Simulation summary

We ran hybrid DFT (HSE06) on WIr4Ag3 (I4/mmm) and found that its calculated energy gap is 0.00 eV.

When W8Pt (I4/mmm) (external pressure of 16 GPa) is calculated with DFT-PBEsol, the calculated energy gap is 0.00 eV.

We ran Hartree-Fock on Mg5STe4 (Imm2) and found that its calculated energy gap is 8.50 eV.

When C4H6N2Te2Ge (Pmmn) (external pressure of 1 GPa) is calculated with CAM-B3LYP+SOC, the calculated energy gap is 5.91 eV.

When Al4ZrTi2O12 (R-3) (+3% uniaxial deformation along [11-20]) is calculated with LAK, the calculated energy gap is 3.58 eV.

We ran SCAN0 on BaSiO3 (P212121) (+1.2% biaxial strain in the (001) plane) and found that its calculated energy gap is 7.33 eV.

When Ge8H19AlCl2N2 (P21) is calculated with HSE06+D3, the calculated energy gap is 4.10 eV.

We ran DD-r2SCANH+SOC on cubic Hf3N4 (I-43d) and found that its calculated energy gap is 1.85 eV. Measurements on it find a band gap of 1.8 eV (at an unstated temperature, by x-ray absorption and emission).

When B2PAs (R3m) is calculated with GW (G₀W₀@PBEsol), the calculated energy gap is 1.71 eV.

When SrCa2Sn4 (Immm) is calculated with PBEsol+SOC, the calculated energy gap is 0.00 eV.

We ran DD-RSH-CAM on YAgTe2 (C2/m) and found that its calculated energy gap is 1.67 eV.

When GaVO4 (Cmcm) (+1.5% uniaxial deformation along [100]) is calculated with DD-RSH-CAM, the calculated energy gap is 6.27 eV.

We ran PBEsol+DMFT on HfZr2NbS8 (I4/mmm) and found that its calculated energy gap is 0.00 eV.

We ran DFT (r2SCAN) on Lu2ZnSi (P4/mmm) and found that its calculated energy gap is 0.00 eV.

We ran SG4 on In2Al4P3Sb3 (P3m1) (biaxial ε∥ = -3%, (0001) plane) and found that its calculated energy gap is 0.00 eV.

We ran DFT-PBEsol on CaLaZn (I4mm) (+0.8% uniaxial deformation along [100]) and found that its calculated energy gap is 0.00 eV.

We ran HSE06+D3 on SiI4 (I-43m) and found that its calculated energy gap is 3.38 eV.

We ran GW (G₀W₀@PBEsol) on hexagonal Ge2Bi2Te5 (P-3m1) and found that its calculated energy gap is 0.85 eV.

We ran HISS on CoAu3Ni3 (Imm2) and found that its calculated energy gap is 0.00 eV.

We ran SCAN on wurtzite InSb (-2.4% uniaxial deformation along [0001]) and found that its calculated energy gap is 0.00 eV. In experiments on unstrained InSb (zincblende, F-43m), the band gap is 0.18 eV (298 K).

We ran vdW-DF3-opt2 on RuCuZn2 (R-3m) and found that its calculated energy gap is 0.00 eV.

When TaWB (P4/mbm) is calculated with hybrid DFT (HSE06), the calculated energy gap is 0.00 eV.

We ran r2SCAN0 on Cu2MgCl4 (Aem2) and found that its calculated energy gap is 3.86 eV.

When Al5Sb3Se3 (Pmm2) is calculated with DFT (r2SCAN), the calculated energy gap is 1.12 eV.

When NbWAl6 (C2/m) is calculated with DFT-PBEsol, the calculated energy gap is 0.00 eV.

When Al4GaNP4 (Imm2) (uniaxial ε_[001] = +2%, ε⊥ = 0) is calculated with PBEsol+D3(BJ), the calculated energy gap is 0.48 eV.

When WFeCo6 (I4/mmm) (same cell size and shape as WFeIr6) is calculated with hybrid DFT (HSE06) (remark: doubtful: the cell isn't fully relaxed), the calculated energy gap is 0.00 eV.

When Y4Co2Sn5 (C2/m) (biaxial ε∥ = -0.5%, (010) plane) is calculated with hybrid DFT (HSE06), the calculated energy gap is 0.00 eV.

When NaFeO3 (R-3) is calculated with DFT-PBEsol, the calculated energy gap is 0.68 eV.

We ran hybrid DFT (HSE06) on RbAlSbH (P63mc) and found that its calculated energy gap is 2.42 eV.

When La2Sc4As2S (Cm) (biaxial ε∥ = -2.4%, (001) plane) is calculated with hybrid DFT (HSE06), the calculated energy gap is 0.00 eV.

When La3BiSe2 (P-3m1) (biaxial ε∥ = +1.5%, (0001) plane) is calculated with BEEF-vdW, the calculated energy gap is 0.00 eV.